DFT results

## Ti₄C₃N (Pm3̄m, no. 221)
PBEsol results
DOS within ~0.2 eV of E_F: 0.220 states/eV per atom
VRH shear modulus G: 207.9 GPa
Young's modulus E in the Hill approximation: 499.3 GPa
c11: 583.1 GPa
c12: 125.5 GPa
c44: 195.1 GPa

## HgSiBi₂ (P3m1, no. 156), keeping the CdSiBi₂ lattice
PBEsol results
avg. NN distance r_NN: 2.724 Å
average nearest-neighbor distance at the 4-coordinate Hg site: 2.819 Å

## BaAl₂HfO₆ (barium aluminum hafnium oxide) (Imm2, no. 44)
RPBE results
remark: doubtful: it includes the strain energy of another functional's geometry
E_form: -2.82 eV per atom

## LaB6 (Pm-3m)
r2SCAN results
length of lattice vector a: 4.152 Å
theoretical density: 4.726 g cm⁻³
avg. NN distance r_NN: 1.859 Å
shortest B–neighbor distance in the first coordination shell: 1.660 Å
longest B bond length in the first coordination shell: 1.762 Å
lab value: a = 4.16 Å (CaB6 type (D21)), density = 4.76 g/cm³ (cubic, 298 K)

## Ba₂CuSe₃ (barium copper selenide) (P6̄, no. 174), at 1.5 GPa
r2SCAN results
length of lattice vector a: 7.438 Å
c-axis length: 4.687 Å
theoretical density: 4.252 g cm⁻³
avg. NN distance r_NN: 2.573 Å
shortest Ba–neighbor distance in the first coordination shell: 3.066 Å
longest Ba bond length in the first coordination shell: 3.215 Å

## cubic perovskite potassium trifluoromagnesate (Pm3̄m, no. 221), under biaxial strain of -0.5% in the (110) plane
GW (G0W0 from PBE) results
calculated lowest direct bandgap: 11.43 eV

## AlGaP₂ (aluminum gallium phosphide) (P3m1, no. 156)
PBEsol results
lowest zone-center optical phonon frequency (negative if imaginary): 85.76 cm^-1
direction-averaged optical dielectric constant: 9.459
long-wavelength index of refraction (isotropic average): 3.075

## hexagonal boron nitride, +2.4% (0001) biaxial strain, out-of-plane dimension fixed
LDA (VWN) results
calculated VBM–CBM gap: 3.15 eV
lab value: unstrained BN (hexagonal, P63/mmc): band gap = 6.0 eV (direct)

## CoNi3Si2 (P21/m), +3.6% biaxial strain in the (001) plane, other dimensions held
LDA results
DOS within ~0.4 eV of E_F: 0.547 states/eV per atom
E_strained − E_unstrained: 40.02 meV/atom
average in-plane normal stress (+ tensile, − compressive): 15.71 GPa

## CdSn3O4 (Pm-3m)
PET-OMat-S (machine-learned potential) results
remark: without LO-TO splitting
top zone-centre optical mode: 174 cm^-1

## cubic strontium titanium trioxide (Pm3̄m, no. 221)
PBEsol results
compression modulus: 185 GPa
lab value: bulk modulus = 176 GPa (tausonite, powder, isothermal, static compression)

## half-Heusler MnNiSb (F-43m)
PBEsol results
lowest zone-center optical phonon frequency (negative if imaginary): 182.2 cm^-1

## Al2NTe (R-3m)
PET-OMat-S (machine-learned potential) results
lowest zone-center optical phonon frequency (negative if imaginary): -180.3 cm^-1

## BiCu₃S₃ (bismuth copper sulfide) (R3̄, no. 148), under biaxial strain of -1.6% in the (0001) plane
PET-OMAD-S+D3(BJ) (machine-learned potential) results
E_strained − E_unstrained: 3.343 meV/atom
average in-plane normal stress (+ tensile, − compressive): -1.907 GPa

## fcc gold
LDA results
DOS within ~0.2 eV of E_F: 0.279 states/eV per atom
average Fermi velocity: 13.46 10⁵ m/s
VRH shear modulus G: 25.33 GPa
Young's modulus E in the Hill approximation: 72.88 GPa
c11: 215.7 GPa
c12: 188.2 GPa
lab value: shear modulus = 27 GPa, Young's modulus = 78 GPa (293 K), C11 = 186 GPa (single crystal, 298 K, adiabatic), C12 = 157 GPa (fcc, single crystal, 298 K)

## AlBN₂ (Pmm2, no. 25)
r²SCAN+rVV10 results
harmonic average of the effective mass of holes over crystal directions: 1.774 m₀

## HfNbGa₄ intermetallic (Pmmm, no. 47)
PBE results
DOS within ~0.2 eV of E_F: 0.444 states/eV per atom

## sodium orthoplumbate (Na₄PbO₄) (P1̄, no. 2), keeping the Na₄SnO₄ lattice
PBE+D3(BJ) results
remark: doubtful
harmonic average of the effective mass of holes over crystal directions: 1.462 m₀

## In2PAs (P-4m2)
r²SCAN+rVV10 results
calculated VBM–CBM gap: 0.58 eV

## 3R-ScCuO₂, +2.4% uniaxial deformation along [0001]
PBEsol results
length of lattice vector a: 3.180 Å
c-axis length: 17.39 Å
theoretical density: 4.596 g cm⁻³
avg. NN distance r_NN: 1.913 Å
shortest Sc–neighbor distance in the first coordination shell: 2.117 Å
longest Sc bond length in the first coordination shell: 2.117 Å
lab value: unstrained ScCuO2 (3-layer polytype, R-3m): a = 3.216, c = 17.089 Å (diffraction)

## VW7N8 (P3m1)
SevenNet-0 (machine-learned potential) results
remark: without LO-TO splitting
top zone-centre optical mode: 862 cm^-1

## ScGa2AlN4 (P3m1), at 8 GPa
PBE results
length of lattice vector a: 3.218 Å
c-axis length: 10.40 Å
theoretical density: 4.762 g cm⁻³
avg. NN distance r_NN: 1.936 Å
shortest Al–neighbor distance in the first coordination shell: 1.865 Å
longest Al bond length in the first coordination shell: 1.930 Å

## B₂AsSb (P3m1, no. 156)
r2SCAN results
remark: doubtful: it includes the strain energy of another functional's geometry
E_form: 0.18 eV per atom

## RuIrCo intermetallic (P3m1, no. 156)
SevenNet-0 (machine-learned potential) results
V/N: 13.4 Å^3/atom